Calculated properties

formula & space group & observed & functional & remark & result \\
\hline
LaLu3Se4F4 & Imm2, orthorhombic & - & SevenNet-0 (machine-learned potential) & - & shear modulus (Hill average) 37.32 GPa; Young's modulus (Hill average) 98.25 GPa; Poisson's ratio (Hill average) 0.316; longitudinal speed of sound in a polycrystal 4.195 km/s; transverse speed of sound in a polycrystal 2.175 km/s; elastic Debye temperature 273.9 K \\
MgZrPbO5 (magnesium zirconium lead oxide) & P-1, triclinic & - & SevenNet-0 (machine-learned potential) & - & shear modulus (Hill average) 47.23 GPa; Young's modulus (Hill average) 125.3 GPa; Poisson's ratio (Hill average) 0.327; longitudinal speed of sound in a polycrystal 5.396 km/s; transverse speed of sound in a polycrystal 2.737 km/s; elastic Debye temperature 385.9 K \\
Na2SrMgBi2 intermetallic & P-4m2, tetragonal & - & DFT (PBEsol) & - & shear modulus (Hill average) 8.38 GPa; Young's modulus (Hill average) 22.07 GPa; elastic constant C11 36.01 GPa; elastic constant C12 9.90 GPa; elastic constant C13 12.30 GPa; elastic constant C33 40.00 GPa \\
K4HCl2Br & P2/m, monoclinic & - & DFT (PBEsol) & - & shear modulus (Hill average) 9.13 GPa; Young's modulus (Hill average) 23.07 GPa; Poisson's ratio (Hill average) 0.263; longitudinal speed of sound in a polycrystal 3.668 km/s; transverse speed of sound in a polycrystal 2.079 km/s \\
In7N3Sb4 & R3, rhombohedral & - & PET-OMat-S (machine-learned potential) & - & shear modulus (Hill average) 24.70 GPa; Young's modulus (Hill average) 64.90 GPa; elastic constant C11 95.08 GPa; elastic constant C12 36.51 GPa; elastic constant C13 38.45 GPa; elastic constant C33 106.0 GPa \\
Ba2CaSiO & C2/m, monoclinic & - & r2SCAN meta-GGA & - & shear modulus (Hill average) 25.94 GPa; Young's modulus (Hill average) 64.82 GPa; highest zone-centre vibration of the computed cell 331.7 cm⁻¹; energy of mixing from Ca3SiO and Ba3SiO in the Imma structure 72.27 meV/atom; Poisson's ratio (Hill average) 0.249; longitudinal speed of sound in a polycrystal 4.253 km/s \\
ordered ZrIn0.5Al0.5 & I-4m2, tetragonal & - & MACE-MPA-0 (machine-learned potential) & - & shear modulus (Hill average) 45.98 GPa; Young's modulus (Hill average) 120.6 GPa; elastic constant C11 160.6 GPa; elastic constant C12 137.0 GPa; elastic constant C13 56.62 GPa; elastic constant C33 156.5 GPa \\
MoPt3Zn2 & P4/mmm & - & PET-OMat-S (machine-learned potential) & - & shear modulus (Hill average) 75.86 GPa; Young's modulus (Hill average) 201.1 GPa; elastic constant C11 335.6 GPa; elastic constant C12 99.96 GPa; elastic constant C13 154.6 GPa; elastic constant C33 245.5 GPa \\
RbTaOI4 & C2, monoclinic & - & SevenNet-l3i5+D3(BJ) (machine-learned potential) & - & shear modulus (Hill average) 10.85 GPa; Young's modulus (Hill average) 27.42 GPa; highest zone-centre vibration of the computed cell 395.1 cm⁻¹; Poisson's ratio (Hill average) 0.263 \\
Pb3Ge11 (lead germanide) & R3m, rhombohedral & - & PET-OMAD-S (machine-learned potential) & - & shear modulus (Hill average) 22.15 GPa; Young's modulus (Hill average) 57.90 GPa; elastic constant C11 80.98 GPa; elastic constant C12 33.08 GPa; elastic constant C13 32.16 GPa; elastic constant C33 93.29 GPa \\
SnPtS4 (tin platinum sulfide) & P-3m1, trigonal & - & PET-OMat-S+D3(BJ) (machine-learned potential) & - & shear modulus (Hill average) 29.60 GPa; Young's modulus (Hill average) 72.73 GPa; elastic constant C11 159.0 GPa; elastic constant C12 47.29 GPa; elastic constant C13 24.03 GPa; elastic constant C33 29.89 GPa \\
LuInGa2N4 (lutetium indium gallium nitride) & P3m1, trigonal & - & PET-OMat-S (machine-learned potential) & - & shear modulus (Hill average) 57.28 GPa; Young's modulus (Hill average) 149.9 GPa; elastic constant C11 219.4 GPa; elastic constant C12 83.89 GPa; elastic constant C13 80.57 GPa; elastic constant C33 247.8 GPa \\
CuAlTe2 & I-42d & - & PET-OMAD-S (machine-learned potential) & - & shear modulus (Hill average) 21.28 GPa; Young's modulus (Hill average) 56.70 GPa; elastic constant C11 73.34 GPa; elastic constant C12 47.11 GPa; elastic constant C13 47.93 GPa; elastic constant C33 73.74 GPa \\
PrInSe2 (praseodymium indium selenide) & Amm2, orthorhombic & - & PET-OMat-S (machine-learned potential) & - & shear modulus (Hill average) 29.49 GPa; Young's modulus (Hill average) 75.12 GPa; Poisson's ratio (Hill average) 0.273; longitudinal speed of sound in a polycrystal 3.812 km/s; transverse speed of sound in a polycrystal 2.129 km/s; elastic Debye temperature 237.0 K \\
CoSnSi (cobalt tin silicide) & P2_1/m, monoclinic & - & MACE-MPA-0 (machine-learned potential) & - & shear modulus (Hill average) 28.22 GPa; Young's modulus (Hill average) 75.88 GPa; Poisson's ratio (Hill average) 0.344; longitudinal speed of sound in a polycrystal 4.065 km/s; transverse speed of sound in a polycrystal 1.981 km/s; elastic Debye temperature 263.9 K \\
Pt3Hg2 intermetallic & P-3m1, trigonal & - & SevenNet-l3i5 (machine-learned potential) & - & shear modulus (Hill average) 23.86 GPa; Young's modulus (Hill average) 67.94 GPa; elastic constant C11 177.8 GPa; elastic constant C12 124.7 GPa; elastic constant C13 130.3 GPa; elastic constant C33 225.8 GPa \\
ScPd2Ga2 intermetallic & P-3m1, trigonal & - & PET-OMAD-S (machine-learned potential) & - & shear modulus (Hill average) 33.17 GPa; Young's modulus (Hill average) 90.66 GPa; elastic constant C11 165.4 GPa; elastic constant C12 74.06 GPa; elastic constant C13 75.52 GPa; elastic constant C33 260.1 GPa \\
RbKCa2Sb2 (rubidium potassium calcium antimonide) & P4mm, tetragonal & - & DFT (PBEsol) & - & shear modulus (Hill average) 9.48 GPa; Young's modulus (Hill average) 24.49 GPa; elastic constant C11 38.81 GPa; elastic constant C12 4.65 GPa; elastic constant C13 14.38 GPa \\
B1 LiBr & - & shear modulus 15.06 GPa (rock salt, 295 K, Hill average of single-crystal elastic constants, ultrasonic pulse), Young's modulus 37.67 GPa (NaCl structure, polycrystal, 298 K, Voigt-Reuss-Hill average of single-crystal constants, from single-crystal elastic constants), C11 39.4 GPa (single crystal, 298 K), C12 18.7 GPa (295 K), C44 19.1 GPa (rock salt, single crystal), Poisson's ratio 0.256 (298 K, isotropic value quoted from compiled elastic data) & DFT (PBEsol) & - & shear modulus (Hill average) 19.13 GPa; Young's modulus (Hill average) 47.04 GPa; elastic constant C11 52.98 GPa; elastic constant C12 17.02 GPa; elastic constant C44 19.94 GPa; Poisson's ratio (Hill average) 0.230 \\
RuCd2 intermetallic & P4/mmm, tetragonal & - & MACE-MPA-0 (machine-learned potential) & - & shear modulus (Hill average) 31.19 GPa; Young's modulus (Hill average) 82.13 GPa; elastic constant C11 137.2 GPa; elastic constant C12 8.25 GPa; elastic constant C13 64.81 GPa; elastic constant C33 144.8 GPa \\
TaRhIrAl intermetallic & Pmmm, orthorhombic & - & MACE-MPA-0 (machine-learned potential) & - & shear modulus (Hill average) 79.03 GPa; Young's modulus (Hill average) 215.7 GPa; Poisson's ratio (Hill average) 0.364; longitudinal speed of sound in a polycrystal 5.160 km/s; transverse speed of sound in a polycrystal 2.383 km/s; elastic Debye temperature 324.0 K \\
In6AlN7 (indium aluminum nitride) & R3m, rhombohedral & - & DFT (PBEsol) & - & shear modulus (Hill average) 55.83 GPa; Young's modulus (Hill average) 148.1 GPa; elastic constant C11 230.9 GPa; elastic constant C12 101.4 GPa; elastic constant C13 86.10 GPa; elastic constant C33 270.1 GPa \\
MgHgSeTe & R3m, rhombohedral & - & DFT (PBEsol) & - & shear modulus (Hill average) 13.56 GPa; Young's modulus (Hill average) 36.72 GPa; elastic constant C11 68.98 GPa; elastic constant C12 35.65 GPa; elastic constant C13 27.45 GPa \\
AuSbS2 & Pm, monoclinic & - & rev-vdW-DF2 & - & shear modulus (Hill average) 8.90 GPa; Young's modulus (Hill average) 23.27 GPa; Poisson's ratio (Hill average) 0.307 \\
CsLaS2 & P63/mmc & - & SevenNet-l3i5 (machine-learned potential) & - & shear modulus (Hill average) 17.79 GPa; Young's modulus (Hill average) 45.36 GPa; elastic constant C11 62.28 GPa; elastic constant C12 22.08 GPa; elastic constant C13 18.97 GPa; elastic constant C33 57.97 GPa \\
Cd2MgS2Te & P3m1, trigonal & - & PET-OMat-S (machine-learned potential) & - & shear modulus (Hill average) 14.16 GPa; Young's modulus (Hill average) 38.41 GPa; elastic constant C11 68.02 GPa; elastic constant C12 33.24 GPa; elastic constant C13 30.32 GPa; elastic constant C33 77.19 GPa \\
InGa2P2As & I-4m2, tetragonal & - & PET-MAD-S 1.6 (machine-learned potential) & - & shear modulus (Hill average) 38.85 GPa; Young's modulus (Hill average) 97.73 GPa; elastic constant C11 126.0 GPa; elastic constant C12 24.56 GPa; elastic constant C13 50.18 GPa; elastic constant C33 103.7 GPa \\
ordered Mg0.5Zn1.5Ag & P6/mmm, hexagonal & - & PET-OMat-S (machine-learned potential) & - & shear modulus (Hill average) 33.53 GPa; Young's modulus (Hill average) 87.43 GPa; elastic constant C11 115.6 GPa; elastic constant C12 52.40 GPa; elastic constant C13 45.22 GPa; elastic constant C33 154.8 GPa \\
Ti5MoAu2 intermetallic & P-4m2, tetragonal & - & PET-OMat-S (machine-learned potential) & - & shear modulus (Hill average) 68.42 GPa; Young's modulus (Hill average) 178.2 GPa; elastic constant C11 255.5 GPa; elastic constant C12 88.16 GPa; elastic constant C13 93.62 GPa; elastic constant C33 293.9 GPa \\
WCoPt intermetallic & Imm2, orthorhombic & - & PET-OMat-S (machine-learned potential) & - & shear modulus (Hill average) 106.7 GPa; Young's modulus (Hill average) 281.0 GPa; Poisson's ratio (Hill average) 0.317; longitudinal speed of sound in a polycrystal 4.793 km/s; transverse speed of sound in a polycrystal 2.479 km/s; elastic Debye temperature 343.1 K \\
Au2GeSSe2 & Cmc21 & - & PET-OMat-S (machine-learned potential) & doubtful: it relaxed to a cell whose proportions differ from the given one's by over 8% & shear modulus (Hill average) 4.58 GPa; Young's modulus (Hill average) 10.97 GPa; Poisson's ratio (Hill average) 0.199; longitudinal speed of sound in a polycrystal 1.441 km/s; transverse speed of sound in a polycrystal 0.883 km/s; elastic Debye temperature 92.43 K \\
ordered Cd0.25Mg0.75O & Cmmm, orthorhombic & - & DFT-LDA & - & shear modulus (Hill average) 98.70 GPa; Young's modulus (Hill average) 247.8 GPa; Poisson's ratio (Hill average) 0.256; longitudinal speed of sound in a polycrystal 7.622 km/s; transverse speed of sound in a polycrystal 4.368 km/s \\